Simulation summary

When pyrite-type MgTe<sub>2</sub> (Pa-3) (+1.5% biaxial strain in the (111) plane) is calculated with MACE-MPA-0 (machine-learned potential), the mean atomic volume is 30 Å^3/atom. When unstrained MgTe2 (Pa-3) is measured, the volume is 28.89 Å³/atom (diffraction).

When SnSi<sub>3</sub>C<sub>4</sub> (Amm2) is calculated with SevenNet-l3i5 (machine-learned potential), the G<sub>H</sub> is 113.0 GPa and the VRH-averaged elastic modulus E is 282.9 GPa.

When 2H-WSe<sub>2</sub> (+3.6% biaxial strain in the (0001) plane, other dimensions held) is calculated with PET-OMat-S+D3(BJ) (machine-learned potential), the total energy per atom referenced to zero strain is 34.67 meV per atom and the avg. in-plane stress (+ = tension) is 7.227 GPa.

We ran SevenNet-l3i5 (machine-learned potential) on W<sub>2</sub>Rh<sub>3</sub>Co<sub>3</sub> (Amm2) (+2% uniaxial strain along [001]) and found that its uniaxial stress (tension positive) is 3.217 GPa.